How well do first-principles methods describe Bi2AuO5 (P4/ncc)?

### Volume
| source | value | notes |
|---|---|---|
| experiment | 14.17 Å³/atom | diffraction |
| r²SCAN | 13.54 Å³/atom | calculated |